Computed values

At the LDA level, InScNAs (space group P3m1) shows a C44 of 19.30 GPa.
At the PET-OMat-S (machine-learned potential) level, RuRhAl2 (space group P4/mmm) shows a C44 of 109.8 GPa, a ν_VRH of 0.265, an isotropic aggregate V_P of 6.498 km s⁻¹, a S-wave velocity of the polycrystalline material of 3.674 km s⁻¹ and a θ_D from elastic constants of 510.6 K.
According to SevenNet-l3i5 (machine-learned potential), Cu2ZnSnO4 (space group P-3m1) has a C44 of 12.48 GPa, a ν_VRH of 0.403, an isotropic aggregate V_P of 4.958 km s⁻¹, a S-wave velocity of the polycrystalline material of 1.996 km s⁻¹ and a θ_D from elastic constants of 281.3 K.
According to PET-OMat-S (machine-learned potential), trimagnesium diphosphide (space group P-3m1) has a C44 of 28.82 GPa, a ν_VRH of 0.312, an isotropic aggregate V_P of 6.521 km s⁻¹, a S-wave velocity of the polycrystalline material of 3.405 km s⁻¹ and a θ_D from elastic constants of 420.4 K.
At the PET-OMAD-S+D3(BJ) (machine-learned potential) level, MgCdZnS3 (space group P3m1) shows a C44 of 15.43 GPa.
According to SevenNet-0 (machine-learned potential), Y2Si3P4O3 (space group P-421m) has a C44 of 29.78 GPa, a ν_VRH of 0.344, an isotropic aggregate V_P of 6.010 km s⁻¹, a S-wave velocity of the polycrystalline material of 2.929 km s⁻¹ and a θ_D from elastic constants of 371.0 K.
According to LDA, trigonal tellurium has a C44 of 49.14 GPa, a ν_VRH of 0.240, an isotropic aggregate V_P of 3.335 km s⁻¹, a S-wave velocity of the polycrystalline material of 1.951 km s⁻¹ and a θ_D from elastic constants of 202.6 K. In experiments on it, the C44 is 31.4 GPa (trigonal, adiabatic), the Poisson's ratio is 0.33 (hexagonal), the longitudinal speed of sound is 2610 m/s, or 2.61 km/s (hexagonal, 293 K), the transverse speed of sound is 1.41 km/s (polycrystal, 98% dense, ultrasonic pulse-echo) and the Debye temperature is 153 K (trigonal).
At the PET-OMat-S (machine-learned potential) level, Zr3Si3N8 (space group R3) shows a C44 of 80.95 GPa, a ν_VRH of 0.287, an isotropic aggregate V_P of 7.309 km s⁻¹, a S-wave velocity of the polycrystalline material of 3.995 km s⁻¹ and a θ_D from elastic constants of 578.6 K.
According to PBE, InGaSb2 (space group P3m1) (remark: doubtful) has a C44 of 18.41 GPa, a ν_VRH of 0.261, a H_V (empirical estimate) of 3.381 GPa, an isotropic aggregate V_P of 3.602 km s⁻¹, a S-wave velocity of the polycrystalline material of 2.047 km s⁻¹ and a θ_D from elastic constants of 210.7 K.
At the PBE level, Rb2Cs2PI (space group R-3m) shows a C44 of 4.00 GPa, a ν_VRH of 0.304, an isotropic aggregate V_P of 2.014 km s⁻¹, a S-wave velocity of the polycrystalline material of 1.070 km s⁻¹ and a θ_D from elastic constants of 92.95 K.
According to EAM (force field), NiAl5 (space group R-3c) has a C44 of 40.80 GPa.
At the MEAM (force field) level, Mn2FeNi9 (space group P4/mmm) shows a C44 of 98.14 GPa.